DFT (LDA) gives Hg4Te3Se in P-43m (+1.6% uniaxial strain along [110]) an atomic volume of 32 Å3/atom. SevenNet-0+D3(BJ) (machine-learned potential) predicts that half-Heusler TiNiSn has an atomic volume of 17 Å3/atom. Measurements on TiNiSn (F-43m) find a volume of 17.44 Å³/atom (diffraction). DFT-r2SCAN gives 4H-ZnS in P6$_{3}$mc (P63mc before relaxation) an atomic volume of 20 Å3/atom. As measured, it has a volume of 19.81 Å³/atom (4-layer polytype, diffraction). SevenNet-0 (machine-learned potential) predicts that Co$_{5}$Cu in P$\bar{6}$m2 (biaxial ε$_{∥}$ = +3%, (0001) plane) has an atomic volume of 11 Å3/atom. PET-MAD-S 1.6 (machine-learned potential) gives ordered Sn$_{0.5}$Ge$_{0.5}$Te in C2/m (biaxial ε$_{∥}$ = +0.75%, (100) plane) an atomic volume of 30 Å3/atom. rVV10 gives hexagonal GeSb$_{4}$Te$_{7}$ (biaxial ε$_{∥}$ = +2%, (0001) plane) an atomic volume of 34 Å3/atom. PET-OMAD-S (machine-learned potential) predicts that Hf$_{2}$NbTa$_{2}$C$_{5}$ in Imm2 has an atomic volume of 11 Å3/atom. PET-OMat-S+D3(BJ) (machine-learned potential) predicts that Sc4InN5 in I4/m (-2.4% biaxial strain in the (100) plane) has an atomic volume of 11 Å3/atom. DFT-PBE gives WSi$_{3}$C$_{4}$ in P3m1 an atomic volume of 11 Å3/atom. DFT-PBEsol predicts that In$_{2}$Ga$_{5}$P$_{7}$ in R3m (uniaxially strained by +1.5% along [1$\bar{1}$00]) has an atomic volume of 22 Å3/atom. DFT-PBEsol predicts that ordered CdSe$_{0.5}$Te$_{0.5}$ in R3m has an atomic volume of 31 Å3/atom. vdW-DF-C09 predicts that ordered In$_{0.8}$Ga$_{0.2}$P$_{0.4}$As$_{0.6}$ in R3m has an atomic volume of 27 Å3/atom. DFT (LDA) gives CuAsCl$_{4}$ in C2/m an atomic volume of 20 Å3/atom. SevenNet-l3i5+D3(BJ) (machine-learned potential) predicts that Ta$_{2}$O$_{5}$ in Cm has an atomic volume of 13 Å3/atom. In the lab, Ta2O5 (Pmmm) shows a volume of 12.73 Å³/atom (diffraction). r2SCAN+D3(BJ) gives AsI$_{3}$ in P6$_{3}$ an atomic volume of 41 Å3/atom. Measurements on AsI3 (R-3) find a volume of 40.19 Å³/atom (diffraction). DFT (LDA) predicts that ordered In$_{0.75}$Al$_{0.25}$As in Amm2 has an atomic volume of 26 Å3/atom. MACE-MPA-0 (machine-learned potential) predicts that anatase-type ZrO$_{2}$ in I4$_{1}$/amd (uniaxially strained by -1.5% along [001]) has an atomic volume of 15 Å3/atom. In the lab, unstrained ZrO2 (P21/c) shows a volume of 11.74 Å³/atom (diffraction). DFT-PBE gives TbMnSi$_{2}$ in Pnma an atomic volume of 17 Å3/atom. DFT-PBEsol predicts that NaCuI$_{2}$O$_{6}$ in Pc has an atomic volume of 16 Å3/atom. DFT-PBE predicts that MnFe$_{3}$Pd$_{2}$Pt$_{2}$ in P4mm (uniaxially strained by -3.6% along [001]) has an atomic volume of 14 Å3/atom. CHGNet 0.3.0 (machine-learned potential) predicts that V3RuCo2Si3 in Imm2 (-2.4% biaxial strain in the (001) plane) has an atomic volume of 15 Å3/atom. DFT-PBE predicts that ZrGeHf$_{2}$O$_{8}$ in P3 (at 8 gigapascals) has an atomic volume of 20 Å3/atom. r2SCAN+rVV10 predicts that ordered Rb$_{0.5}$K$_{0.5}$AlBr$_{4}$ in Cmmm has an atomic volume of 32 Å3/atom. PET-OMAD-S (machine-learned potential) predicts that Ti$_{3}$Ta$_{2}$Nb$_{3}$C$_{4}$ in P3m1 has an atomic volume of 13 Å3/atom. PET-OMat-S (machine-learned potential) gives ordered In$_{0.5}$Ga$_{0.5}$AlO$_{3}$ in Cm an atomic volume of 11 Å3/atom. PET-OMat-S (machine-learned potential) predicts that Mn$_{2}$CoGaN in P4/mmm has an atomic volume of 11 Å3/atom. DFT-r2SCAN predicts that Rb$_{2}$MoCl$_{6}$ in Fm$\bar{3}$m has an atomic volume of 28 Å3/atom. DFT-PBEsol gives B$_{2}$NP in R3m (uniaxially strained by +2.4% along [0001]) an atomic volume of 9 Å3/atom. PBE+D3(BJ) gives In2NAs in Pmn21 (+3.6% biaxial strain in the (001) plane) an atomic volume of 23 Å3/atom. MACE-MPA-0 (machine-learned potential) gives RbCuMnN$_{2}$ in P$\bar{4}$m2 an atomic volume of 17 Å3/atom. rigid-ion Morse (force field) gives α-PbO2-type SnO2 in Pbcn an atomic volume of 12 Å3/atom. As measured, SnO2 (P42/mnm) has a volume of 11.91 Å³/atom (diffraction). DFT-PBEsol predicts that Ag$_{3}$Cu$_{3}$Sn$_{2}$ in Pmm2 (biaxial ε$_{∥}$ = -0.75%, (001) plane) has an atomic volume of 16 Å3/atom.